Al2YSi2 (P-3m1)
functional: GGA-PBEsol
volume: 19.6 Å³ per atom
expt.: volume = 20.06 Å³/atom (diffraction)